DFT results

1. Ca3PbF8 (Cmmm): DFT (PBE) lattice parameter a 7.965 Å, unit cell dimension b 11.32 Å, c-axis length 3.974 Å
2. spinel cadmium selenochromite (Fd-3m): r2SCAN meta-GGA lattice parameter a 10.81 Å [experimental value: a = 10.731 Å (diffraction)]